Computed values

We ran DFT (PBE) on K2Ce(PO4)2 (I41/amd) and found that its calculated minimum direct band gap is 1.47 eV. In the lab, K2Ce(PO4)2 (P21/c) shows a band gap of 2.46 eV (optical absorption).